We ran DFT (r2SCAN) on the (010) surface of IrZnIn [Pmmm] and found that its surface energy per unit area is 1.16 J m-2.
We ran r²SCAN+rVV10 on In2SSe [Pmn21] and found that its B0 is 33 GPa.
We ran r²SCAN+rVV10 on Bi14Br16Pd [P-1] and found that its average volume per atom is 34.5 A^3/atom. As measured, it has a volume of 35.04 Å³/atom (diffraction).
We ran DFT (r2SCAN) on the (111) surface of NiB [Cmcm] and found that its adsorption energy of intact H2S (r²SCAN) is -0.48 eV.
When ClHg27S26 [F-43m] is calculated with hybrid DFT (HSE06), the ΔEf is -0.25 eV/atom.
When a (101) slab of Si4Zr5 [Pnma] is calculated with DFT (r2SCAN), the surface energy per unit area is 1.90 J m-2.
When MgTe [F-43m] is calculated with the study of doping limits (r²SCAN, against HSE06's band edges), the VBM-referenced Fermi energy at the hole-doping limit is 0.26 eV and the n-type doping limit (E_CBM − EF) is -0.12 eV.
We ran DFT (r2SCAN) on CaN3Ti2 [Immm] and found that its B0 is 180 GPa.
We ran DFT (r2SCAN) on Pt3Sb [I4/mmm] and found that its ΔEf is -0.10 eV/atom.
We ran rev-vdW-DF2 on Ta2Te [P4/nmm] and found that its average volume per atom is 21.6 A^3/atom.
When Ge2NiZr3 [Pnma] is calculated with DFT (r2SCAN), the B0 is 136 GPa.
We ran r²SCAN+rVV10 on F48Ge3NiS8 [C2/m] and found that its shear modulus of elasticity is 6 GPa and its E-modulus is 17 GPa.
When a (201) slab of cadmium diarsenide [Pna21] is calculated with r²SCAN+rVV10, the surface energy per unit area is 0.61 J m-2.
When Ga3K [I-4m2] is calculated with r²SCAN+rVV10, the calculated band gap Eg is 0.39 eV.
When a (001) slab of ZrAl3-type InPd3 [I4/mmm] is calculated with DFT (r2SCAN), the surface energy per unit area is 1.59 J m-2.
We ran r²SCAN+rVV10 on Ag2In2SSe3 [C2] and found that its average volume per atom is 26.4 A^3/atom.
When Cu8InIr8O48Sr15 [P1] is calculated with r²SCAN+U, the shear modulus of elasticity is 53 GPa and the E-modulus is 138 GPa.
When a (10-10) slab of Fe2Re3Si3 [P63/mcm] is calculated with DFT (r2SCAN), the surface energy per unit area is 2.09 J m-2.
When a (001) slab of Ag2CuPSe4 [I-4] is calculated with DFT (r2SCAN) (remark: may be polar), the surface energy per unit area is 0.79 J m-2.
We ran DFT (r2SCAN) on Al3Gd3O12Sc2 [P1] and found that its shear modulus of elasticity is 106 GPa and its E-modulus is 270 GPa.
When sodium calcium pyrophosphate [P-1] is calculated with DFT (r2SCAN), the average volume per atom is 13.1 A^3/atom. Experimentally, it has a volume of 12.85 Å³/atom (293 K, diffraction).
When Al4O8Ti [C2/m] is calculated with DFT (r2SCAN), the ΔEf is -3.29 eV/atom.
We ran RPBE on a (010) slab of nickel monophosphide [Pbca] and found that its H adsorption energy (RPBE) is -0.12 eV, its S adsorption energy (RPBE) is 0.05 eV and its RPBE adsorption energy difference E_ads(H) − E_ads(S) is -0.17 eV.
We ran DFT (r2SCAN) on BCo14Pd2Si16 [P1] (no spin) and found that its ΔEf is -0.37 eV/atom.
We ran DFT (r2SCAN) on BiSc2Te [P63/mmc] and found that its surface energy γ of the lowest-energy face in its most stable termination is 0.63 J m-2.
When Li4Mo3O8 [C2] is calculated with r²SCAN+U, the ΔEf is -2.08 eV/atom.
We ran DFT (r2SCAN) on Pd8Cu2In [C2/m] and found that its mass density is 11.20 g cm⁻³, its energy above the lowest-energy combination of other phases is 12 meV per atom, its crystal binding energy relative to isolated atoms is 4.13 eV/atom and its density of states at the Fermi level is 0.68 per eV per atom.
We ran hybrid DFT (HSE06) on Na2Sm2Ti3O10 [I4/mmm] and found that its average volume per atom is 12.0 A^3/atom.
When a (111) slab of Heusler InPd2Ti is calculated with DFT (r2SCAN), the surface energy per unit area is 1.61 J m-2.
When InNaO6Si2 [C2/c] is calculated with DFT (r2SCAN), the elongation of the crystal's equilibrium form is 1.25, the flatness of the minimum-surface-energy crystal shape is 1.04, the percentage of total facet area from the dominant form in the equilibrium morphology is 45 %, the area-averaged γ of the equilibrium crystal shape (ECS) is 1.004 J m-2, the formation energy of a 5 nm nanoparticle is -2.538 eV/atom and the sphericity Ψ of the equilibrium particle shape is 0.87.
We ran DFT (r2SCAN) on Rh5Y [P6/mmm] and found that its shear modulus of elasticity is 83 GPa and its E-modulus is 218 GPa.
When La2FeCrO6 [P21/c] (ion: Cu, by: interstitial, directions: 1) is calculated with a learned potential (on structures that it relaxed and DFT didn't), the Em (Cu_i, lowest-barrier path, MLIP) is 0.65 eV.